Calculated properties

AlNH2 (P3m1) (on the lattice of GaNH2) was studied in DD-RSH-CAM, where its calculated band gap equals 6.93 eV.

orthorhombic Al<sub>3</sub>InP<sub>2</sub>As<sub>2</sub> (No. 35) was studied in hybrid DFT (HSE06), where its calculated band gap equals 1.99 eV.

orthorhombic MnO (manganese(II) oxide) (No. 36) ((001) plane strained biaxially by -3%) was studied in DFT (r2SCAN), where its calculated band gap equals 0.62 eV. Experimentally, unstrained MnO (Fm-3m) has a band gap of 3.7 eV.

Within hybrid DFT (HSE06), rhombohedral Al<sub>4</sub>CaAs<sub>4</sub>Se (No. 160) is found to have a calculated band gap of 1.94 eV.

Within hybrid DFT (HSE06), rhombohedral ZrTeH<sub>2</sub> (No. 160) is found to have a calculated band gap of 0.67 eV.

Within hybrid DFT (HSE06), Pd2B (Pnnm) (-1% uniaxial strain along [001]) is found to have a calculated band gap of 0.00 eV.

Within hybrid DFT (HSE06), CaPdCl5 (C2/c) is found to have a calculated band gap of 0.00 eV.

Within hybrid DFT (HSE06), monoclinic Sn<sub>2</sub>PbMgS<sub>3</sub>Se (No. 6) is found to have a calculated band gap of 0.20 eV.

Within DFT (r2SCAN), trigonal SnPbCdSe<sub>3</sub> (No. 156) (at the lattice parameters of MgPbSnSe<sub>3</sub>) is found to have a calculated band gap of 0.19 eV.

β-copper(I) tetraiodomercurate(II) (No. 121) (uniaxial strain ε = -3% along [001]) was studied in RS-DDH, where its calculated band gap equals 2.11 eV. In experiments on Cu2HgI4 (I-42m), the band gap is 1.96 eV (film, optical measurement).

Within HSE06+D3(BJ), rhombohedral Sb<sub>2</sub>Se<sub>2</sub>Te (No. 160) is found to have a calculated band gap of 0.44 eV.

Within hybrid DFT (HSE06), cubic Zr<sub>3</sub>HfN (No. 221) is found to have a calculated band gap of 0.00 eV.